First-principles data

## trigonal Ge1 In1 Sb3 Te7 (space group P3m1), with the lattice vectors of GeBiSb3Te7
HSEsol results
remark: doubtful: the step to a band edge, which was taken from another method's bands, may not hold here
computed lowest direct bandgap: 0.506 eV

## orthorhombic Ag1 Al1 Cu1 Pt1 (space group Pmmm), biaxial ε_∥ = +1%, (001) plane
LDA results
average volume per atom: 14.0 Å3/atom

## monoclinic Li2 Nb1 O6 Ta1 (space group C2/m)
HSE06@PBE results
computed band gap: 5.71 eV

## tetragonal As1 Cl2 Fe4 P1 (space group P4mm), in the ferromagnetic phase
PBE+D3(BJ) results
lattice parameter a: 3.437 Å
length of lattice vector c: 23.06 Å
mass density: 4.879 g cm⁻³
nearest-neighbor distance averaged over all atoms: 2.361 Å

## tetragonal niobium dioxide (space group P42/mnm), with the lattice vectors of RuO2
HSE06 results
computed band gap: 0.00 eV
experiment: unstrained NbO2 (I41/a): band gap = 0.88 eV

## cubic O6 Pb1 Sr1 Ti1 Zr1 (space group F-43m)
PW91 results
average volume per atom: 13.3 Å3/atom

## Ru7Rh3 (space group P3m1), +2% biaxial strain in the (10-10) plane
PBEsol results
average volume per atom: 13.7 Å3/atom

## tetragonal Mg1 O2 Zn1 (space group P-4m2), -3% biaxial (001) strain at constant perpendicular cell length
LDA results
remark: without LO-TO splitting
highest-frequency Γ mode without LO–TO splitting: 620 cm^-1

## trigonal Ga6 N5 P1 (space group P3m1)
PET-OMAD-S (machine-learned potential) results
elastic tensor component C44: 73.97 GPa

## FePtPd2 (space group Fm-3m)
PBE results
density of states within about 0.2 eV of the Fermi energy: 0.787 states/eV per atom
Fermi-surface average of v_F: 3.096 10⁵ m/s
spin polarisation near the Fermi level: -21.37 %
largest atomic spin magnetic moment: 3.424 μ_B

## Ce2TaPO8 (space group Cm)
PBE results
net spin moment: 0.17 Bohr magnetons per atom

## GeSi3 (space group P-4m2)
PBEsol results
computed band gap: 0.24 eV

## orthorhombic C1 N2 Ta3 (space group Pmm2)
PBEsol results
maximum first-shell N–neighbour separation r_max: 2.178 Å

## MnP-type PtGe (space group Pnma), +2% uniaxial strain along [010]
PBEsol results
average volume per atom: 16.5 Å3/atom
experiment: unstrained PtGe (Pnma): volume = 16.08 Å³/atom (diffraction)

## K2MnF4 (space group I4/mmm)
PBE results
mass density: 2.909 g cm⁻³
nearest-neighbor distance averaged over all atoms: 2.258 Å
lattice parameter a: 4.226 Å
length of lattice vector c: 13.36 Å
mean Mn-site bond distance (CN = 6): 2.115 Å
experiment: density = 3 g/cm³ (K2NiF4 type, pycnometry), a = 4.19, c = 13.2 Å (K2NiF4 type, tetragonal, X-ray powder diffraction)

## PtCuAl2 (space group P2/m), -1.5% biaxial strain in the (001) plane
MACE-MPA-0 (machine-learned potential) results
total energy per atom referenced to zero strain: 5.660 meV per atom
average in-plane stress (σ_xx + σ_yy)/2 (tensile > 0): -4.394 GPa

## trigonal Al3 N1 P2 (space group P3m1), biaxial ε_∥ = -1.5%, (0001) plane
r2SCAN results
lowest q = 0 optical phonon frequency ν_opt (minus sign if imaginary): 97.68 cm^-1

## Ga2AsBr (space group R3m), +0.5% biaxial strain in the (0001) plane
rev-vdW-DF2 results
total energy per atom referenced to zero strain: 0.251 meV per atom
average in-plane stress (σ_xx + σ_yy)/2 (tensile > 0): 0.380 GPa

## NbTi2MoN4 (space group P4/mmm)
PBEsol results
average volume per atom: 9.8 Å3/atom

## rhombohedral trinickel diselenide, biaxial ε_∥ = -1%, (0001) plane
CHGNet 0.3.0 (machine-learned potential) results
total energy per atom referenced to zero strain: 1.182 meV per atom
average in-plane stress (σ_xx + σ_yy)/2 (tensile > 0): -1.202 GPa

## orthorhombic Ge1 O4 Sn1 (space group Pmn21), [100] axis strained uniaxially by +3%
MACE-MPA-0+D3(BJ) (machine-learned potential) results
average volume per atom: 11.1 Å3/atom

## tetragonal Lu1 P2 Pt4 (space group P42/mnm)
SevenNet-l3i5 (machine-learned potential) results
average volume per atom: 16.6 Å3/atom

## KMgSb (space group P4/nmm)
RPBE results
average volume per atom: 34.2 Å3/atom
experiment: volume = 31.65 Å³/atom (diffraction)

## tetragonal Ge1 Si1 V1 (space group P4mm)
MACE-MPA-0 (machine-learned potential) results
E_f: -0.26 eV/atom